## GeBi2S2Te2 (space group I-4m2), at 2 GPa
PET-OMAD-S (machine-learned potential) results
volume: 26.1 Å³/atom

## Sr2InTaO6 (space group C2/m), +3% biaxial strain in the (100) plane
DFT (PBE) results
volume: 14.4 Å³/atom
measured: unstrained Sr2InTaO6 (C2/m): volume 13.61 Å³/atom (diffraction)

## FeCu3Co4Mn4Ni4 (space group I4mm)
PET-OMat-S (machine-learned potential) results
volume: 11.6 Å³/atom

## Sb (space group P63/mmc)
PBE+SOC results
volume: 28.4 Å³/atom
measured: volume 25.11 Å³/atom (diffraction)

## Al2GaAs3 (space group P3m1)
DFT-LDA results
volume: 22.3 Å³/atom

## In3Ga2AlN6 (space group P3m1), +1.5% uniaxial strain along [11-20]
DFT (PBEsol) results
volume: 13.3 Å³/atom

## Cd2ZnSe3 (space group I-4m2)
PET-OMat-S (machine-learned potential) results
volume: 27.7 Å³/atom

## cubic SrF2 (space group Fm-3m), -1% biaxial strain in the (110) plane
PBE+D3(BJ)+SOC results
volume: 16.0 Å³/atom
measured: unstrained SrF2 (Fm-3m): volume 15.54 Å³/atom (diffraction)

## Cs2SnGeCl6 (space group Pm)
AM05 results
volume: 34.1 Å³/atom

## Si2C (space group P3m1), at 4 GPa
MEAM (force field) results
volume: 12.4 Å³/atom

## HfZr2TiSe8 (space group R3m), at 2 GPa
DFT (PBEsol) results
volume: 20.2 Å³/atom

## La2TaNbO8 (space group P2), +0.5% uniaxial strain along [001]
DFT (PBEsol) results
volume: 13.6 Å³/atom

## CaCu5 (space group P6/mmm), +0.5% biaxial strain in the (0001) plane
r2SCAN meta-GGA results
volume: 14.9 Å³/atom

## ZnSnN2 (space group R-3m)
DFT (PBEsol) results
volume: 11.2 Å³/atom

## ordered GaAs0.6Sb0.4 (space group R3m)
DFT (PBEsol) results
volume: 25.0 Å³/atom

## CoSi (space group P63/mmc)
GFN1-xTB (tight binding) results
volume: 12.9 Å³/atom

## Ta2MoN3 (space group P-6m2), at 4 GPa
DFT-LDA results
volume: 10.1 Å³/atom

## Au3CuSn4 (space group C2/m), +1% biaxial strain in the (001) plane
SevenNet-0 (machine-learned potential) results
volume: 22.8 Å³/atom

## InSc3O6 (space group Cm)
SevenNet-0 (machine-learned potential) results
volume: 12.7 Å³/atom

## Ta2V3Si (space group P63/mmc), +3% biaxial strain in the (0001) plane
DFT (PBE) results
volume: 15.2 Å³/atom

## CdHg2Te3 (space group C2)
PET-OMAD-S (machine-learned potential) results
volume: 30.1 Å³/atom

## ordered Mo0.5W0.5O3 (space group P4mm), -2.4% biaxial strain in the (001) plane
SevenNet-0 (machine-learned potential) results
volume: 14.3 Å³/atom

## LiAg2 (space group P-3m1)
DFT (PBEsol) results
volume: 16.0 Å³/atom

## YGaAlN3 (space group Cm), -0.75% uniaxial strain along [001]
DFT (PBE) results
volume: 13.1 Å³/atom

## TaWMo2Se8 (space group Cm), +1.5% uniaxial strain along [010]
GFN1-xTB (tight binding) results
volume: 19.3 Å³/atom

## Cu2Al2Se3Te (space group C2), +0.8% uniaxial strain along [100]
DFT (PBE) results
volume: 23.7 Å³/atom

## YInAlN3 (space group Imm2)
r2SCAN meta-GGA results
volume: 12.0 Å³/atom

## hcp Gd (space group P63/mmc)
CHGNet 0.3.0 (machine-learned potential) results
volume: 33.1 Å³/atom
measured: volume 33.10 Å³/atom (diffraction)

## Pb2AlBiO6 (space group Fm-3m), at 12 GPa
SevenNet-l3i5 (machine-learned potential) results
volume: 12.4 Å³/atom

## VNbCSi (space group R3m)
DFT-LDA results
volume: 12.5 Å³/atom

## Pb3Sn2Se2Te3 (space group I4mm), at 6 GPa
DFT (PBE) results
volume: 28.9 Å³/atom

## ordered GeS1.5Te0.5 (space group Ima2)
MACE-MPA-0 (machine-learned potential) results
volume: 21.9 Å³/atom